When NaLiSO₄ (I4̄) (with the lattice vectors of NaLiSeO₄) is calculated with HSE06, the avg. NN distance rNN is 1.698 Å and the ⟨d⟩ from the S site to its 4 NNs is 1.480 Å.

When CrPdNi₄ (F4̄3m) (with the lattice vectors of WPdNi₄) is calculated with r2SCAN, the net magnetization is 1.02 μB per atom.

When LuMn2Si2 (I4/mmm) is calculated with MVS, the N(E) within ~0.2 eV of EF is 0.600 states/eV per atom, the spin polarisation of the electronic states near the Fermi level is -13.84 % and the highest spin moment of any atom is 2.556 μB.

We ran PBEsol on InAl₂N₃ (Imm2) (ε_biax = +0.5% in the (010) plane) and found that its average volume per atom is 12.0 Å^3/atom.

When Sc₃CoNiPt (I4/mmm) is calculated with HSE06, the N(E) within ~0.4 eV of EF is 0.392 states/eV per atom, the spin polarisation of the electronic states near the Fermi level is 28.65 % and the highest spin moment of any atom is 1.646 μB.

When LiCaBN₂ (I4̄m2) is calculated with EV93, the CBM effective mass is 0.58 m0.

We ran HSE06 on TlHF₂ (R3̄m) (+1% strain along the [0001] axis, no transverse cell relaxation) and found that its theoretical Eg^dir is 5.664 eV.

When TiHfSb (I4mm) (with the lattice vectors of TiNbSb) is calculated with PBEsol, the ρph(300 K) in the ab plane is 47.59 μΩ cm, the 300 K lattice-scattering resistivity along c is 23.69 μΩ cm, the electron-phonon interaction constant lambda is 0.380 and the electronic mean free path ℓ at 300 K is 3.989 nm.

We ran HSE03 on 2H-MoTe2 (P63/mmc) (at 2 GPa) and found that its theoretical VBM–CBM gap is 0.89 eV. Experiment gives MoTe2 (P63/mmc) a band gap of 0.85 eV (ionic gate spectroscopy).

We ran PBEsol on MgRh₃In₂ (P3̄m1) and found that its elastic modulus C33 is 298.7 GPa, its elastic modulus C44 is 69.71 GPa, its unscreened plasma energy averaged over polarisation directions is 4.189 eV, its ħω_p,ab is 4.613 eV, its Drude plasma energy ħω_p along the c axis is 3.175 eV and its directionally averaged resistivity–mean free path product is 21.95 10⁻¹⁶ Ω m².

When HZnOF (Pnma) is calculated with HSE06, the lattice parameter a is 10.35 Å, the cell parameter along the b axis is 3.148 Å, the calculated density is 4.393 g/cm^3, the avg. NN distance rNN is 1.461 Å, the d_min(F–first shell) is 1.880 Å and the longest F bond length in the first coordination shell is 1.880 Å. In experiments on it, a = 10.228, b = 3.112, c = 4.716 Å (diffraction, on the paper's own axes).

When Ta₂PtCu₃ (R3̄m) is calculated with EAM (force field), the lowest optical-branch frequency at the BZ center (negative for an imaginary mode) is 24.01 cm⁻¹.

When TiZr₄Zn₃ (P4/mmm) is calculated with PET-OMat-S (machine-learned potential), the E_f is -0.20 eV atom⁻¹.

When B₂NP (Pmc2₁) (ε_biax = +2.4% in the (001) plane) is calculated with LDA, the average volume per atom is 8.8 Å^3/atom.

When NbAsS (Immm) (+3% uniaxial strain parallel to [001]) is calculated with PBEsol (remark: without LO-TO splitting), the highest-frequency Γ mode without LO–TO splitting is 318 cm⁻¹.

We ran r2SCAN+D3(BJ)-ATM on delafossite CuGaO2 (R-3m) and found that its energy relative to the P63/mmc phase is -0.06 meV/atom.

We ran LDA on δ-Al3Ni2 (P-3m1) (-1% uniaxial strain along [11-20]) and found that its average volume per atom is 12.9 Å^3/atom.

We ran r2SCAN on Ti₃Ge (I4/mmm) and found that its lowest optical-branch frequency at the BZ center (negative for an imaginary mode) is 177.8 cm⁻¹, its ρph(300 K) in the ab plane is 42.92 μΩ cm, its 300 K lattice-scattering resistivity along c is 66.01 μΩ cm, its electron-phonon interaction constant lambda is 0.549 and its electronic mean free path ℓ at 300 K is 2.869 nm.

We ran r2SCAN on TiPTe (Immm) (on the lattice of TiPSe) (remark: without LO-TO splitting) and found that its highest-frequency Γ mode without LO–TO splitting is 419 cm⁻¹.

We ran PET-OMAD-S+D3(BJ) (machine-learned potential) on CaSbAsO₆ (P312) and found that its polycrystalline shear modulus in the Voigt-Reuss-Hill approximation is 61.39 GPa, its isotropic Young's modulus in the Voigt–Reuss–Hill (VRH) scheme is 156.7 GPa, its elastic modulus C11 is 273.9 GPa, its elastic modulus C12 is 122.3 GPa, its elastic modulus C13 is 58.88 GPa and its elastic modulus C33 is 127.8 GPa.

When Nb3Mn2Fe (P4/mmm) is calculated with PBEsol+DMFT, the largest lasting magnetic moment of any d shell in the paramagnetic regime is 0.751 μB, the maximum short-time (τ = 0) d-shell moment is 1.853 μB and the quasiparticle mass enhancement factor m*/mb is 1.690.

We ran EV93 on Ga₃BSb₄ (P4̄m2) (remark: doubtful: the gap is so narrow that the bands may be crossed or inverted) and found that its theoretical VBM–CBM gap is 0.10 eV.

We ran Buckingham (force field) on anatase TiO₂ (ε_biax = +0.8% in the (001) plane) and found that its strain energy per atom is 1.906 meV/atom and its avg. in-plane stress (+ = tension) is 3.331 GPa.

When Co₂NiAl (P4/mmm) (at 6 GPa) is calculated with WC, the net magnetization is 0.69 μB per atom.